antifluorite rubidium monoxide; r²SCAN+rVV10; volume 25.0 Å³ per atom [measured: volume 25.52 Å³/atom (diffraction)]
TiV6Mo3 in #11; r²SCAN; volume 14.3 Å³ per atom
TaVWRu in F-43m; r²SCAN; volume 15.1 Å³ per atom
ZrFeBC in #129; r²SCAN; volume 10.8 Å³ per atom